First-principles data

According to EAM (force field), Ti3Pt2CuAl6 in Imm2 has a lowest zone-centre optic mode frequency (negative when imaginary) of 52.60 cm⁻¹.
At the PBE+D3 level, orthorhombic Pb3C2Ge in No. 44 shows a lowest zone-centre optic mode frequency (negative when imaginary) of 43.58 cm⁻¹.
At the DFT-PBEsol level, ScAlN2 in P4/mmm (-2% uniaxial strain along [100]) (remark: doubtful) shows a lowest zone-centre optic mode frequency (negative when imaginary) of 163.3 cm⁻¹.
According to DFT-PBEsol, trigonal Zn2SSe in No. 156 (ε_[0001] = -2.25%, uniaxial) has a lowest zone-centre optic mode frequency (negative when imaginary) of 53.21 cm⁻¹, an average high-frequency dielectric constant of 6.583 and a n∞ (orientational average) of 2.566.
According to SevenNet-l3i5 (machine-learned potential), tetragonal YAg2P2 in No. 139 has a lowest zone-centre optic mode frequency (negative when imaginary) of -44.25 cm⁻¹.
At the DFT-PBE level, scheelite-type NaO4I shows a lowest zone-centre optic mode frequency (negative when imaginary) of 83.42 cm⁻¹, an average high-frequency dielectric constant of 3.115 and a n∞ (orientational average) of 1.765. Measurements on it find a refractive index of 1.743 (powder, at 589 nm, along c, grain immersion in white light).
At the PET-OMAD-S (machine-learned potential) level, cubic Zr2CuSe4 in No. 227 shows a lowest zone-centre optic mode frequency (negative when imaginary) of 66.83 cm⁻¹.
According to DFT-PBE, rhombohedral sodium indate in No. 166 (remark: doubtful) has a lowest zone-centre optic mode frequency (negative when imaginary) of 138.5 cm⁻¹.
At the PET-OMat-S (machine-learned potential) level, trigonal PbGe15 in No. 156 shows a lowest zone-centre optic mode frequency (negative when imaginary) of 24.05 cm⁻¹.
At the SevenNet-l3i5 (machine-learned potential) level, cubic VFeIrGe in No. 216 (remark: not the ground state) shows a lowest zone-centre optic mode frequency (negative when imaginary) of 82.78 cm⁻¹.
According to rev-vdW-DF2, graphite (carbon) in No. 194 (biaxial ε∥ = -0.8%, (0001) plane) has a lowest zone-centre optic mode frequency (negative when imaginary) of 47.23 cm⁻¹.
At the MACE-MPA-0 (machine-learned potential) level, tetragonal Fe2Co3Ni3 in No. 99 shows a lowest zone-centre optic mode frequency (negative when imaginary) of 133.4 cm⁻¹.
According to DFT-PBE, orthorhombic Ge7Si in No. 38 has a lowest zone-centre optic mode frequency (negative when imaginary) of 59.13 cm⁻¹.
According to PET-OMat-S (machine-learned potential), orthorhombic BeCd2ZnSe4 in No. 25 has a lowest zone-centre optic mode frequency (negative when imaginary) of 45.85 cm⁻¹.
At the DFT-PBEsol level, ThAu2 in P6/mmm shows a lowest zone-centre optic mode frequency (negative when imaginary) of 65.89 cm⁻¹.
According to rigid-ion Morse (force field), monoclinic Mg4ZrTiO8 in No. 12 has a lowest zone-centre optic mode frequency (negative when imaginary) of 154.6 cm⁻¹.
At the DFT-PBE level, tetragonal TiTaO4 in No. 115 shows a lowest zone-centre optic mode frequency (negative when imaginary) of -168.2 cm⁻¹.
At the SevenNet-l3i5 (machine-learned potential) level, rhombohedral In2PN in No. 160 shows a lowest zone-centre optic mode frequency (negative when imaginary) of 63.28 cm⁻¹.
At the MACE-MPA-0 (machine-learned potential) level, rhombohedral InCu3O2 in No. 166 (remark: doubtful: it relaxed to a cell whose proportions differ from the given one's by over 8%) shows a lowest zone-centre optic mode frequency (negative when imaginary) of 37.46 cm⁻¹.
According to SevenNet-l3i5+D3(BJ) (machine-learned potential), monoclinic Sn4S3Se5 in No. 8 has a lowest zone-centre optic mode frequency (negative when imaginary) of 25.27 cm⁻¹.
According to revPBE, CuAu-ordered Ga2PAs has a lowest zone-centre optic mode frequency (negative when imaginary) of 86.49 cm⁻¹.
According to DFT-PBE, tetragonal CsInHf2O6 in No. 123 (at p = 6 GPa) has a lowest zone-centre optic mode frequency (negative when imaginary) of -170.8 cm⁻¹.
According to PET-OMat-S (machine-learned potential), tetragonal cobalt monoxide in No. 131 (remark: doubtful: it relaxed to a cell whose proportions differ from the given one's by over 8%) has a lowest zone-centre optic mode frequency (negative when imaginary) of 140.1 cm⁻¹.
At the DFT-PBEsol level, δ-AuSn in No. 194 (ε_biax = -4.5% in the (11-20) plane, all other strains zero) shows a lowest zone-centre optic mode frequency (negative when imaginary) of 60.27 cm⁻¹.
According to SevenNet-0 (machine-learned potential), trigonal VTaCN in No. 156 has a lowest zone-centre optic mode frequency (negative when imaginary) of 58.22 cm⁻¹.
At the DFT-r2SCAN level, tetragonal CdZnTe2 in No. 115 (ε_[100] = -1.5%, uniaxial) shows a lowest zone-centre optic mode frequency (negative when imaginary) of 45.08 cm⁻¹.
At the DFT-PBE level, tetragonal HZO in No. 115 (uniaxially strained by +3% along [001], zero transverse strain) shows a lowest zone-centre optic mode frequency (negative when imaginary) of 27.92 cm⁻¹, an average high-frequency dielectric constant of 5.187, a n∞ (orientational average) of 2.277 and a birefringence (ne − no) of -0.144.
According to DFT-PBE, rhombohedral Na2TaNbO6 in No. 146 has a lowest zone-centre optic mode frequency (negative when imaginary) of 76.85 cm⁻¹.
At the Stillinger-Weber (force field) level, an isolated sheet of WSTe shows a lowest zone-centre optic mode frequency (negative when imaginary) of 140.9 cm⁻¹.
At the DFT-PBE level, cubic MgCdGa4O8 in No. 216 (biaxial ε∥ = +1%, (001) plane) shows a lowest zone-centre optic mode frequency (negative when imaginary) of 120.1 cm⁻¹, an average high-frequency dielectric constant of 4.158, a n∞ (orientational average) of 2.039 and a birefringence (ne − no) of -0.006.
At the DFT-PBE level, rock-salt RbBr in Fm-3m (+1.5% biaxial strain in the (110) plane) shows a lowest zone-centre optic mode frequency (negative when imaginary) of 66.92 cm⁻¹, an average high-frequency dielectric constant of 2.438 and a n∞ (orientational average) of 1.561. Measurements on unstrained RbBr (Fm-3m) find a refractive index of 1.553 (powder, at 589 nm, grain immersion in white light). Measurements on unstrained RbBr (NaCl type, Fm-3m) find an electronic permittivity of 2.3 (infrared reflectivity oscillator fit).
At the PBE+D3(BJ) level, 2H-tin(IV) sulfide (biaxial ε∥ = -0.8%, (0001) plane) shows a lowest zone-centre optic mode frequency (negative when imaginary) of 204.6 cm⁻¹, an average high-frequency dielectric constant of 8.009 and a n∞ (orientational average) of 2.830. When unstrained SnS2 (P-3m1) is measured, the electronic permittivity is 7.6 (in the basal plane, infrared reflectivity) and the refractive index is 2.16 (at 589 nm, least principal value).